DFT results

AgCu₅P [P4/mmm], neutral Cu(P), 28-atom supercell, referenced to the pure elements / PBEsol / E_form 1.54 eV
NiPdSb₂Sr [P4/nmm], neutral Ni(Pd), 30-atom simulation cell / PBEsol / electronic density of states near the Fermi level (within about 0.4 eV) 0.552 states/eV per atom
MoSSe [Pmmn], ultrathin sheet, N = 2 layers / r²SCAN+D3(BJ) / computed minimum direct band gap 1.556 eV
Au₄CeGaZn [I4̄m2] / r2SCAN / maximum local spin moment 0.915 Bohr magnetons
AgGaSc [P6₃/mmc], (112̄0) surface plane, t_film = 6.7 Å / HSE06 / computed band-gap energy 0.00 eV
Au₄Ba₂Ge₃Zn [P4̄m2], neutral Zn(Au) (site 2 of 3), 30-atom simulation cell / r2SCAN / average outward breathing displacement of the defect's nearest neighbours -0.016 Å / maximum host-atom displacement 0.054 Å
Ag2CrO2 [P-3m1], (10-10) surface, 5.0 Å film / r²SCAN+SOC / electronic density of states near the Fermi level (within about 0.2 eV) 0.268 states/eV per atom / maximum local spin moment 2.696 Bohr magnetons / largest single-atom μ_orb (magnitude) 0.027 Bohr magnetons
Sc₃Y₄ [I4/mmm], (101) surface plane, t_film = 6.8 Å / vdW-DF / electronic density of states near the Fermi level (within about 0.2 eV) 2.014 states/eV per atom
BNi₂Rh₄Ti₂ [I4/mmm] / PBEsol / formation enthalpy -0.65 eV atom⁻¹
β-NOTa [P2₁/c], Al(Ta), 1-in-8 replacement / GW (G₀W₀@r²SCAN) / computed widest band gap in the vicinity of the Fermi level 2.437 eV / computed HOMO-LUMO gap 2.437 eV [measured: undoped NOTa (P21/c): band gap = 2.5 eV]
TiNbMoCo [Imm2], (100) surface, 8.0 Å film / r2SCAN (remark: doubtful: the cells may differ in a second way, such as a distortion that only some of them made, so their differences needn't come from the stated change) / work function Φ 3.48 eV
Al₂As₂Sr [R3̄m], neutral V(Sr), 35-atom simulation cell / r2SCAN / average outward breathing displacement of the defect's nearest neighbours 0.028 Å / maximum host-atom displacement 0.080 Å
NiSi (nickel monosilicide) [C2/m] / PBEsol / formation enthalpy -0.50 eV atom⁻¹ [measured: NiSi (Pnma): formation enthalpy = -86.3 kJ/mol, or -0.447 eV/atom]
IrPdSnZn [I4̄m2], (100) surface plane, t_film = 6.2 Å / HSE06 / computed band-gap energy 0.00 eV
Ge₂Ni₃ [P2/c], Ga(Ge) (6-fold site), 1-in-12 replacement / LDA / electronic density of states near the Fermi level (within about 0.4 eV) 0.503 states/eV per atom
orthorhombic tungsten monoboride, Re(W), 1-in-14 replacement / r2SCAN / electronic density of states near the Fermi level (within about 0.4 eV) 0.363 states/eV per atom